compound	space group	system	method	remark	mean atomic volume [A^3/atom]	experimental value
Nb7Co6 mu phase	-	-	GGA-PBEsol	-	13.8	-
S1 Te7 V2 W2	P3m1, no. 156	-	r²SCAN+rVV10	-	24.8	-
Pu1 Si1	Fm-3m, no. 225	-	GAM	not the ground state	25.5	Pu1 Si1 (Pnma): volume = 21.85 Å³/atom (diffraction)
pyrochlore Sc2Si2O7	Fd-3m, no. 227	-	rSCAN	-	9.1	Sc2Si2O7 (C2/m): volume = 11.47 Å³/atom (diffraction)
NbCu3Al	Cmcm	-	r²SCAN	-	13.4	-
B3 C1 Fe1 Mn3	Pm, no. 6	under biaxial strain of +0.8% in the (001) plane	PET-OMat-S (machine-learned potential)	-	8.2	-
BaCuO2	Cmmm	-	vdW-DF-cx	-	15.0	-
Mn3 Si1	Pm-3n, no. 223	non-spin-polarized	GGA-PBEsol	-	10.7	Mn3 Si1 (Fm-3m): volume = 11.67 Å³/atom (diffraction)
SrPbTeO6	P312	-	GGA-PBEsol	-	15.3	-
La2RhNiB2N2	P-4m2	-	GGA-PBEsol	-	13.1	-
KAgHgS2	P1	-	GGA-PBEsol	-	26.5	-
Ca2 N2 Ni1	C2/m, no. 12	uniaxially strained by +0.5% along [010]	HISS	-	15.2	unstrained Ca2 N2 Ni1 (I4/mmm): volume = 15.56 Å³/atom (297 K, diffraction)
VTaMnGe	F-43m	-	LDA	-	13.4	-
Al6 As7 B1	R3m, no. 160	-	GGA-PBEsol	-	21.6	-
S1 Sc4 Se5	C2/m, no. 12	-	PET-OMAD-S (machine-learned potential)	-	22.7	-
fcc Ar	-	-	rVV10	-	34.6	-
Ga4 Sc1 Ta2	I4/mmm, no. 139	under biaxial strain of +1.5% in the (001) plane	SevenNet-l3i5 (machine-learned potential)	-	18.1	-
Fe1 Mn4 Ta5	P4/mmm, no. 123	-	LDA	-	13.5	-
C1 Na4 S1 Sr1	P-6m2, no. 187	-	MACE-MPA-0 (machine-learned potential)	doubtful: it relaxed to a cell whose proportions differ from the given one's by over 8%	24.6	-
Cs3AuGe4	Pmmn	-1.5% uniaxial strain along [010]	GGA-PBEsol	-	35.0	unstrained Cs3AuGe4 (Pmmn): volume = 35.69 Å³/atom (diffraction)
Cs1 Fr1 H2 Pt1	P4/mmm, no. 123	-	PET-MAD-S 1.6+D3(BJ) (machine-learned potential)	-	26.5	-
In2CN2O2	P63/mmc	-	MS2	-	12.5	-
In2 Se3 Y7	C2/m, no. 12	under biaxial strain of +3% in the (001) plane	GGA-PBEsol	-	26.9	-
PdPt2SbTe	P21/m	-	r²SCAN	-	20.4	-